Calculated properties

derived from VASP (r2SCAN) and from harmonic phonons (PBEsol) predicts that Li4O2F3 (R-3m) has a harmonic volumetric lattice heat capacity C_V/V at 298 K (PBEsol) of 4.02 MJ/(m³·K). r2SCAN, from the optical spectrum predicts that AlHgCa2 (P4/mmm) has a free-carrier plasma energy of 5.12 eV. r²SCAN predicts that NaIO2F2 (Cmcm) has an E_f of -1.5 eV atom⁻¹. Experiment gives it a formation enthalpy of -848.7 kJ/mol (298 K, solution calorimetry). PBEsol gives Al2Pd (Fm-3m) an intrinsic resistivity at 300 K of 6 μΩ·cm. r²SCAN gives Nb3ScS8 (P-3m1) a volumetric mass density of 3.80 g/cm3, a formation energy ΔE_cp relative to the most competing phases of 56 meV atom⁻¹, a cohesion energy of 5.23 eV atom⁻¹ and a total density of states (TDOS) at E_F of 0.34 per eV per atom. r2SCAN+rVV10 gives InK2Sb2 (Pnma) an E_f of -0.5 eV atom⁻¹. DD-r2SCANH with spin-orbit coupling predicts that Nb3Pb2CsO10 (Pmc2_1) has a theoretical E_g of 3.5 eV. isotropic Eliashberg theory in PBEsol predicts that B1 ScAs has a T_c (isotropic Migdal–Eliashberg) of 0.0 K. PBEsol, quasi-harmonic to first order predicts that Mo2Ti3Si3N (P6_3/mcm) has a mean linear thermal expansivity at 300 K calculated with the PBEsol functional of 6.8 ×10⁻⁶ K⁻¹, an average linear thermal expansion coefficient from 300 to 1000 K calculated with PBEsol of 7.7 ×10⁻⁶ K⁻¹, a Grüneisen γ (PBEsol, 300 K) of 1.58 and a (∂P/∂T)_V at 300 K from PBEsol of 4.19 MPa/K. r2SCAN, of the electrons alone, at long wavelengths predicts that ZrLi2S3 (Immm) has an index of refraction (n) of 2.681 and a linear birefringence of 0.472. PBEsol gives Cu6P2Se (I4/mmm) a PBEsol orientation-averaged coefficient of linear thermal expansion α at 300 K in the full quasiharmonic approximation of 19.6 ×10⁻⁶ K⁻¹ and a degree of compensation of positive thermal expansion by NTE modes at T = 300 K, calculated with PBEsol of 1 %. HSE06 predicts that SiB3N3H4 (Pmn21) has a theoretical E_g of 5.7 eV.